formula; space group; system; method; result; experimental value
monoclinic Cd2ZnTe3; Cc; -; DFT-r2SCAN; "G 17 GPa; Young's modulus of elasticity 45 GPa"; -
rhombohedral YGaTe2; R-3m; -; r2SCAN+rVV10; "ρ 5.60 g/cm3; decomposition energy (negative if stable) 92 meV per atom; E_coh 4.16 eV atom⁻¹"; -
tetragonal ScMgNb; P4/nmm; -; DFT-r2SCAN; volume 21.7 Å³/atom; -
CaGeF6; R-3; -; DFT-r2SCAN; "κL along a at 300 K (BTE, r2SCAN) 1.44 W/m-K; r2SCAN lattice thermal conductivity κL in the b direction at 300 K from the phonon Boltzmann equation 1.44 W/m-K; c-axis lattice thermal conductivity at 300 K from the Boltzmann transport equation with r2SCAN 1.67 W/m-K; phonon mean free path at which the normalized cumulative κL reaches 0.5 (BTE with r2SCAN, T = 300 K) 2.7 nm; direction-averaged phonon thermal conductivity of the isotopically pure crystal at 300 K from the Boltzmann transport equation with r2SCAN 1.52 W/m-K; τ_4ph⁻¹/τ_tot⁻¹ for heat-carrying modes (r2SCAN-BTE, T = 300 K) 40.6 %"; -
tetragonal Ni5SbTe2; I4/mmm; -; r2SCAN+rVV10; enthalpy of formation -0.19 eV atom⁻¹; -
wurtzite InP; -; -; Boltzmann equation in r2SCAN+rVV10; "relative coherence contribution to the lattice thermal conductivity at 300 K (BTE, r2SCAN) 0.08 %; max-to-min anisotropy ratio of the phonon thermal conductivity at 300 K from r²SCAN BTE calculations 1.03; lowest principal lattice thermal conductivity at 300 K from the phonon Boltzmann equation with r2SCAN force constants 58.58 W/m-K; r2SCAN BTE mode-averaged phonon linewidth normalized by frequency at 300 K 0.26 %; average κL at 300 K (BTE, r2SCAN) 59.21 W/m-K"; InP (zincblende, F-43m): thermal conductivity 70 W/(m K) (298 K)
orthorhombic Ba5Bi3O; Fmmm; temperature: 300; Boltzmann equation in r2SCAN; "κl,avg at T = 300 K (r²SCAN) 0.52 W/m-K; lowest principal lattice thermal conductivity at 300 K from the phonon Boltzmann equation with r2SCAN force constants 0.46 W/m-K; max-to-min anisotropy ratio of the phonon thermal conductivity at 300 K from r²SCAN BTE calculations 1.28; r2SCAN BTE mode-averaged phonon linewidth normalized by frequency at 300 K 3.63 %; relative coherence contribution to the lattice thermal conductivity at 300 K (BTE, r2SCAN) 21.83 %"; -
rhombohedral Hf2CuAl3; R-3m; -; vdW-DF-cx; net magnetic moment μ 0.00 μB per atom; -
rhombohedral ZrTa2C2; R-3m; -; DFT-r2SCAN; "ω_max(Γ) without LO-TO splitting 618 cm-1; frequency of the lowest-lying optical mode 100 cm-1; rms vibrational wavenumber 389 cm-1"; -
rocksalt PbSe; Fm-3m; -; DFT-r2SCAN; "Debye velocity vD 2.05 km/s; maximum speed of sound in any direction 3.99 km/s; minimum acoustic velocity v_min over all propagation directions 1.51 km/s; longitudinal acoustic impedance of the polycrystalline aggregate 27.1 MRayl; Cahill's glass limit of the phonon thermal conductivity at 300 K 0.41 W/m-K"; mean speed of sound 1.805 km/s (polycrystal, 295 K, ultrasonic pulse-echo)
rhombohedral Bi2Ge3Te6; R3m; -; vdW-DF-cx; "ρ 7.12 g/cm3; decomposition energy (negative if stable) 30 meV per atom; total density of states (TDOS) at EF 0.14 per eV per atom"; density 7.15 g/cm³ (directly measured density)
GeAsN3; P21; -; Boltzmann equation in the hybrid HSE06; "relative coherence contribution to the lattice thermal conductivity at 300 K (BTE, HSE06) 0.22 %; max-to-min anisotropy ratio of the phonon thermal conductivity at 300 K from HSE06 BTE calculations 1.21; lowest directional lattice thermal conductivity at 300 K from the Boltzmann transport equation with HSE06 41.55 W/m-K; mode-averaged relative phonon linewidth ⟨Γ/ω⟩ (HSE06 + BTE, 300 K) 0.52 %; HSE06 lattice thermal conductivity κ_lat at 300 K, averaged over x, y and z 46.4 W/m-K"; -